Simulation summary

| compound | symmetry | functional | remark | result | expt. |
|---|---|---|---|---|---|
| sodium vanadium oxide NaVO₂ | R3̄m | DFT (PBE) | - | site magnetic moment (max.) 1.34 μ_B; saturation magnetization 0.00 T; unsigned degree of spin polarisation at EF 0.0 %; energy by which FM order is favored over the best competing order -61 meV per magnetic atom | NaVO2 (C2/m): ordered moment 0.98 μB (powder, for V) |
| uranium platinum arsenide UPtAs | P6₃mc | r2SCAN meta-GGA | - | site magnetic moment (max.) 2.58 μ_B; saturation magnetization 0.55 T; unsigned degree of spin polarisation at EF 79 %; energy by which FM order is favored over the best competing order 5 meV per magnetic atom | - |
| Cl₄Fe₂O | P1̄ | r2SCANh | - | site magnetic moment (max.) 3.55 μ_B; saturation magnetization 0.00 T; energy by which FM order is favored over the best competing order -202 meV per magnetic atom | - |
| manganese selenide Mn₃Se₄ | P1̄ | r2SCAN meta-GGA | the magnetic order is undecided | site magnetic moment (max.) 4.22 μ_B; saturation magnetization 0.00 T; unsigned degree of spin polarisation at EF 0.0 %; energy by which FM order is favored over the best competing order -29.6 meV per magnetic atom | - |